First-principles data

B4 MgSe / GW (G₀W₀@PBE) / calculated direct band gap 4.026 eV; vs experiment: MgSe (zincblende, F-43m): band gap 4.0 eV
WPb2O5 (Pnma, No. 62) / DFT (PBE) / hole conductivity effective mass (directional harmonic mean) 2.337 m₀
CsCl-type RbBr (Pm-3m) / PBE+D3(BJ) / static dielectric constant ε_0 7; vs experiment: RbBr (Fm-3m): static permittivity 5 (at 2 MHz)
Zr2HfGeSe8 (Pmm2, No. 25) / r2SCAN meta-GGA (remark: doubtful: it includes the strain energy of another functional's geometry) / ΔH_f -1.1 eV per atom
Cd2PbTe3 (P3m1, No. 156) / LAK / m_e* 0.21 m₀
InYCa2Se5 (Cmc21, No. 36) / DFT (PBEsol) / density 4.997 g/cm^3 / mean nearest-neighbour distance 2.747 angstrom / length of lattice vector a 4.054 angstrom / b-axis length 17.58 angstrom / unit-cell edge length c 12.66 angstrom / ⟨d_NN⟩ (Ca site, 8-fold coordination) 3.145 angstrom
rhombohedral RbGeI3 (R3m, No. 160), +3% equibiaxial strain in (10-10), other strain components zero / PET-MAD-S 1.6 (machine-learned potential) / strain energy 4.484 meV/atom / average in-plane stress (σ_xx + σ_yy)/2 (tensile > 0) 0.510 GPa
Si2GeSn (P3m1), +1.5% uniaxial strain along [0001], other dimensions held / DFT-LDA / calculated VBM–CBM gap 0.0 eV
AlSc2YN4 (I-4m2, No. 119), +1.5% equibiaxial strain in (001), other strain components zero / DFT (PBEsol) / mean nearest-neighbour distance 2.182 angstrom / shortest Sc nearest-neighbour distance 2.154 angstrom / longest Sc bond length in the first coordination shell 2.322 angstrom
ZnSnO2 (Cm, No. 8) / rev-vdW-DF2 / volume per atom 15 Å³ per atom
W4V9As (P63/mmc, No. 194) / DFT (PBE) / ΔH_f 0.2 eV per atom
WAs2O7 (P21/c, No. 14) / DFT-LDA / length of lattice vector a 7.148 angstrom / b-axis length 7.360 angstrom / unit-cell edge length c 10.41 angstrom / density 5.444 g/cm^3 / mean nearest-neighbour distance 1.741 angstrom / lattice parameter β (conventional cell) 97.04 deg
ordered WS0.75SeTe0.25 (P3m1, No. 156) / PET-OMat-S+D3(BJ) (machine-learned potential) / volume per atom 20 Å³ per atom
ZnCl2, sheet, +2% biaxial strain in its plane / DFT (PBE) / strain energy 4.254 meV/atom / mean in-plane stress (σ_xx + σ_yy)/2 (negative in compression) 1.039 N/m
SnHg4SeTe4 (R3m) / revTPSS (remark: doubtful: it includes the strain energy of another functional's geometry) / ΔH_f -0.1 eV per atom
Mg2GeZnS4 (P4mm), +3% shear strain between [100] and [001] / DFT-LDA / shear stress τ 1.441 GPa
ordered Hf0.5Zr0.5GeO4 (P2, No. 3) / r2SCAN meta-GGA / calculated direct band gap 3.990 eV
Al2CS (P3m1, No. 156) / DFT (PBEsol) / static dielectric constant ε_0 12
Ge4HfSnO8 (P2/m, No. 10) / MACE-MPA-0 (machine-learned potential) (remark: doubtful: it relaxed to a cell whose proportions differ from the given one's by over 8%) / B_0 57 GPa
cubic WO3 / r2SCAN+rVV10 / calculated direct band gap 1.984 eV; vs experiment: WO3 (P21/c): smallest direct gap 3.5 eV (direct optical gap, photoelectrochemical)
ordered In0.5Ga0.5P0.5As0.5 (P3m1, No. 156), uniaxial [0001] strain of -3%, laterally clamped / DFT (PBEsol) / calculated VBM–CBM gap 0.2 eV
Mo3SnS5Se3 (P3m1) / DFT-LDA (remark: doubtful: the gap is so narrow that the bands may be crossed or inverted) / calculated VBM–CBM gap 0.1 eV
cubic GeTe / PW91 / Poisson's ratio (Voigt–Reuss–Hill average) 0.179 / polycrystalline longitudinal sound velocity 4.133 km s⁻¹ / transverse elastic wave velocity in the polycrystal 2.584 km s⁻¹ / Debye characteristic temperature from elastic data 281.5 K; vs experiment: GeTe (R3m): transverse speed of sound 1.74 km/s (polycrystal, 300 K, resonant ultrasound); GeTe (rhombohedral, R3m): Poisson's ratio 0.25 (ceramic, 300 K, derived from ultrasonic sound velocities), longitudinal speed of sound 3.384 km/s (ceramic, 300 K, ultrasonic flaw detector); GeTe (trigonal, distorted NaCl, R3m): Debye temperature 205 K (calorimetric, 3-D Debye fit to heat capacity, 50 K to room temperature)
ordered Ga0.25Al0.75P0.75As0.25 (Cm, No. 8), under biaxial strain of +2% in the (001) plane / DFT (PBE) / hole conductivity effective mass (directional harmonic mean) 0.264 m₀
B2Te5 (I4/m, No. 87) / DFT (PBE) (remark: doubtful) / average ε_∞ 14.39 / static refractive index n(0) averaged over directions 3.793
cubic perovskite NbSrO3 (Pm-3m, No. 221) / DFT (PBE) / B_0 174 GPa
CaKCO3F (P-6m2, No. 187), under biaxial strain of +1% in the (0001) plane / DFT (PBE) (remark: doubtful) / hole conductivity effective mass (directional harmonic mean) 1.652 m₀
ordered WS0.25Se1.5Te0.25 (Cm, No. 8), under biaxial strain of -0.75% in the (100) plane / optB88-vdW (remark: doubtful) / m_e* 0.50 m₀
ordered AgIn0.5Ga0.5Te2 (I-4, No. 82) / DFT (PBEsol) / length of lattice vector a 6.346 angstrom / unit-cell edge length c 12.47 angstrom / density 6.022 g/cm^3 / mean nearest-neighbour distance 2.687 angstrom
ZrSi2O6 (C2, No. 5) / HSE06 hybrid DFT / calculated VBM–CBM gap 6.8 eV
AlInZnO4 (R3m, No. 160) / DFT (PBE) / volume per atom 12 Å³ per atom
ordered Ge0.5Si2.5N4 (Pm, No. 6) / GFN1-xTB (tight binding) / m_e* 0.89 m₀